crystal & symmetry & case & experiment & method & remark & result \\
\hline
orthorhombic AgInTeSe & Pmm2 & - & - & MACE-MPA-0 (machine-learned potential) & - & volume 32.0 Å³/atom \\
hexagonal MoSSe & P6$_3$mc & 2D slab, number of layers: 3 & - & SevenNet-l3i5+D3(BJ) (machine-learned potential) & - & cleavage energy 0.54 J/m2 \\
tetragonal K$_2$MgCl$_4$(1 0 0) surface & I4/mmm & film thickness 7.4 Å & - & HSE06@PBE & - & electron affinity 1.51 eV \\
SrAgCuSi & R3m & (11-20) surface, 4.2 Å film & - & DFT-LDA & - & density of states within about 0.2 eV of the Fermi level 0.404 states/eV per atom \\
orthorhombic iron antimonate & Cmmm & neutral missing Fe atom, 24-atom cell, μ$_i$ = μ$_i$(pure element) & - & DFT (r2SCAN) & doubtful: it includes the strain energy of another functional's geometry & formation energy 8.77 eV \\
orthorhombic Cu$_4$In$_3$Sn & Pmm2 & - & - & DFT (PBE) & - & formation energy 0.03 eV/atom \\
Ge9Si & Cm & neutral Si-on-Ge antisite (site 2 of 9), 30-atom cell, Si-rich & - & RPBE & doubtful: it includes the strain energy of another functional's geometry & formation energy -0.02 eV \\
c-boron nitride(1 1 0) surface & - & film thickness 16.6 Å & - & DFT (PBEsol) & - & ionization energy 6.74 eV \\
orthorhombic hafnium nitride chloride & Pmmn & 2D slab, 1 ML & - & PBE+D3(BJ) & - & electron affinity 3.96 eV \\
monoclinic W$_2$MoS$_6$ & Cm & 2D slab, number of layers: 2 & - & rev-vdW-DF2 & doubtful & electron affinity 4.42 eV \\
tetragonal gamma-lithium aluminate(0 0 1) surface & - & film thickness 14.1 Å & - & PBE0@PBE & - & calculated smallest direct gap 6.360 eV \\
tetragonal TiGeSb(1 0 0) surface & P4/nmm & film thickness 9.2 Å & - & DFT (PBE) & - & calculated band gap 0.00 eV \\
Ru2Rh3CoAl6 & Pmmm & Fe substituting for Rh (8-fold site), 8.33% Fe & - & DFT (PBE) & - & lattice constant a 3.003 Å; lattice constant b 4.192 Å; lattice constant c 12.57 Å; mean distance from the doped site to its 8 nearest neighbours 2.580 Å; change in volume per atom -0.299 % \\
monoclinic aluminum tantalate(0 0 1) surface & C2/m & film thickness 6.2 Å & - & PBE0@PBE & - & calculated band gap 6.89 eV \\
half-Heusler ScPtSb & F-43m & Zr substituting for Sc, 1 in 16 & - & r2SCAN+D3(BJ)-ATM & - & calculated widest gap near the Fermi level 0.792 eV; calculated gap between filled and empty levels 0.000 eV \\
YScInN3 & P-3m1 & O substituting for N (next to 3 In and 3 Sc), 1 in 18 & - & DFT (PBEsol) & doubtful & net spin moment of the cell 0.234 μB; largest spin moment on one atom 0.023 μB \\
rhombohedral PtTe(11-20) surface & R-3m & film thickness 7.9 Å & - & DFT (PBE) & - & density of states within about 0.2 eV of the Fermi level 0.504 states/eV per atom \\
orthorhombic Ge$_2$Si$_3$ & Imm2 & neutral missing Si atom (site 1 of 6), 30-atom simulation cell, Ge-rich chemical potentials & - & DFT (PBEsol) & doubtful: it includes the strain energy of another functional's geometry & formation energy 3.59 eV \\
tetragonal YScCu$_2$ & P4/mmm & - & - & DFT (r2SCAN) & - & density of states within about 0.4 eV of the Fermi level 0.659 states/eV per atom; energy of mixing from YCu and ScCu in the Pm-3m structure 32.35 meV/atom \\
cubic Al$_4$Sb$_3$As & P-43m & - & - & LAK & - & hole mass (harmonic mean over directions) 0.207 m_e; shear modulus (Hill average) 36.82 GPa; Young's modulus (Hill average) 90.73 GPa; highest zone-centre vibration of the computed cell 358.8 cm⁻¹; energy of mixing from AlAs and AlSb in the F-43m structure 31.34 meV/atom \\
tetragonal BaPbTi$_2$O$_6$ & I4mm & - & - & DFT (r2SCAN) & - & formation energy -3.00 eV/atom \\
tetragonal lanthanum copper oxytelluride & P4/nmm & - & a = 4.181, c = 9.342 Å (Rietveld refinement of powder diffraction) & DFT (PBE) & - & lattice constant a 4.189 Å; lattice constant c 9.428 Å \\
S & P3221 & - & S (Fddd): volume = 25.76 Å³/atom (298 K, diffraction) & PET-OMAD-S+D3(BJ) (machine-learned potential) & - & volume 20.3 Å³/atom \\
rock salt niobium carbide & - & - & - & DFT (PBE) & - & density of states within about 0.2 eV of the Fermi level 0.356 states/eV per atom; mean Fermi velocity 8.254 10⁵ m/s \\
wurtzite cadmium telluride(10-10) surface & P6$_3$mc & film thickness 4.0 Å & - & SevenNet-l3i5 (machine-learned potential) & - & surface energy 0.14 J/m2 \\
CdHgSTe & R3m & (11-20) surface, 4.4 Å film & - & DFT-LDA & - & ionization energy 5.66 eV \\
TiNbB4 & P-3m1 & - & - & DFT-LDA & - & density of states within about 0.4 eV of the Fermi level 0.260 states/eV per atom \\
β-tin & - & - & volume = 27.06 Å³/atom (298 K, diffraction) & GFN1-xTB (tight binding) & - & volume 22.3 Å³/atom \\
monoclinic SnGeSb$_4$Te$_8$ & C2/m & 2D slab, 1 ML & - & rev-vdW-DF2 & - & calculated band gap 0.55 eV \\
ScInN2 & P4/mmm & - & - & DFT (PBEsol) & - & calculated band gap 0.36 eV \\
Na6ZnSn2 & C2/m & (010) surface, 8.2 Å film & - & DFT (PBE) & - & mean distance to the nearest neighbour 2.953 Å; distance between the film's outermost nuclei 6.051 Å; shortest distance between two atoms 2.575 Å \\
cubic RuNiAl$_2$ & Fm-3m & neutral antisite Ru on the Ni sublattice, 32-atom cell, μ$_i$ = μ$_i$(pure element) & - & r2SCAN+rVV10 & - & formation energy -0.70 eV \\